First-principles data

## NiPt2Si3 [P212121]
r2SCAN meta-GGA results
formation energy from the elements: -0.61 eV/atom

## Ag2HgSnTeS3 [Cm], (11-1) surface
r²SCAN+rVV10 results
remark: perhaps lowered by a distortion
surface formation energy: 0.43 J/m2

## Ba4Zr4Al14Te [P-3m1]
r2SCAN meta-GGA results
density: 3.72 g/cc
formation energy ΔE_cp relative to the most competing phases: 98 meV per atom
cohesive energy E_c: 4.15 eV/atom
density of states at the Fermi energy: 0.51 per eV per atom

## NiPd3 [P4/mmm, #123], double counting: fixed, kelvin: 600
r²SCAN+DMFT at 600 K with a fixed double counting, paramagnetic results
charge gap of the paramagnetic DMFT solution: 0.0 eV
maximum persistent local magnetic moment along one axis in the paramagnetic state (DMFT): 0.61 Bohr magnetons
largest equal-time local moment along one axis in DMFT: 1.07 Bohr magnetons

## Mg3BiN [P63/mmc, #194]
r2SCAN meta-GGA results
volume: 17.4 A^3/atom

## CuAu-ordered InAlAs2 [P-4m2, #115]
r²SCAN+rVV10 results
density: 4.80 g/cc
formation energy ΔE_cp relative to the most competing phases: 12 meV per atom
cohesive energy E_c: 3.60 eV/atom

## Li2HgSn2F12 [P312, #149]
r²SCAN+rVV10 results
bulk elastic modulus: 56 GPa

## Mg2IrH5 [P4/nmm, #129]
HSEsol results
volume: 8.9 A^3/atom

## Li2PdS [F-43m, #216]
HSE06 with spin-orbit coupling results
HSE06 direct–fundamental gap difference including SOC: 0.00 eV
HSE06 band gap reduction due to spin-orbit coupling: 0.09 eV

## LiSr2Mg2ScN4 [P21, #4]
r2SCAN meta-GGA results
volume: 14.5 A^3/atom

## Sc2RuSn [Fm-3m, #225]
r2SCAN meta-GGA results
computed energy band gap: 0.00 eV

## RbTaTeO6 [P-31c, #163]
HSE06 hybrid DFT results
computed direct gap E_g^dir: 4.08 eV

## BaH2 (barium dihydride) [Fm-3m, #225]
HSE06 hybrid DFT results
computed direct gap E_g^dir: 3.12 eV

## NdCu3Se2S [Pnma, #62]
HSE06+D3 results
formation energy from the elements: -0.96 eV/atom

## CuIn2PSe2 [I-4m2, #119], point defect H_i
r²SCAN+rVV10, against HSE06's band edges results
formation energy of H_i⁺ at the VBM: 1.04 eV

## SrIn2S4 (strontium thioindate) [I422, #97]
r²SCAN+rVV10 results
magnetic moment per atom: 0.00 Bohr magnetons per atom

## Sr3CoN3 [P63/m, #176]
r2SCAN meta-GGA results
formation energy from the elements: -0.70 eV/atom

## GaAlO3 [R32, #155]
HSE06 hybrid DFT results
computed direct gap E_g^dir: 6.21 eV
density: 5.31 g/cc
formation energy ΔE_cp relative to the most competing phases: 26 meV per atom
expt.: GaAlO3 (alloy, R-3c): band gap = 6.45 eV (film, XPS energy-loss onset)

## MgIn4Te4 [C2/m, #12]
r²SCAN+rVV10 results
bulk elastic modulus: 24 GPa

## Ba4N2I [P2/m, #10]
r²SCAN+rVV10 results
bulk elastic modulus: 31 GPa

## RbMgBO3 [P213], gap: HSE06, wavelength: 589, thickness: 500
r²SCAN with independent particles and HSE06's gap, at 589 nm results
refractive index at 589 nm (for photon energies below the direct gap): 1.58
birefringence Δn at 589 nm for a photon energy below the direct gap: 0.000

## CsPd2Rh2O8(101) slab [C2/m, #12]
r2SCAN meta-GGA results
surface formation energy: 0.83 J/m2

## NiSn2 [Cmce, #64]
r2SCAN meta-GGA results
magnetic moment per atom: 0.00 Bohr magnetons per atom

## MoTeSe [R3m]
rev-vdW-DF2 results
volume: 22.8 A^3/atom

## LiNiF6(11-26) slab [R-3, #148]
r²SCAN+U+rVV10 results
surface formation energy: 0.35 J/m2

## CsTa3WSi8N16 [P-6m2, #187]
r2SCAN meta-GGA results
volume: 13.2 A^3/atom

## K2PdSi5S12(100) slab [P4/n, #85]
r2SCAN meta-GGA results
surface formation energy: 0.10 J/m2

## Rh4GaGeAs2(011) slab [Pm, #6]
RPBE results
RPBE adsorption energy of CO: -0.97 eV

## Na2InTi(PO4)3 [Cc]
HSE06 hybrid DFT results
computed energy band gap: 4.15 eV

## In3GaO6 [R3, #146]
HSE06 hybrid DFT results
computed direct gap E_g^dir: 3.13 eV
computed band gap with SOC: 3.06 eV
density: 7.16 g/cc
formation energy ΔE_cp relative to the most competing phases: 54 meV per atom

## Zr30In4BCBi18 [Pmc21, #26]
r2SCAN meta-GGA results
density: 9.52 g/cc
formation energy ΔE_cp relative to the most competing phases: 29 meV per atom
cohesive energy E_c: 4.85 eV/atom
density of states at the Fermi energy: 0.45 per eV per atom

## HgGaS2Cl [Cmc21]
G0W0@r²SCAN results
computed G₀W₀ quasiparticle band gap: 2.52 eV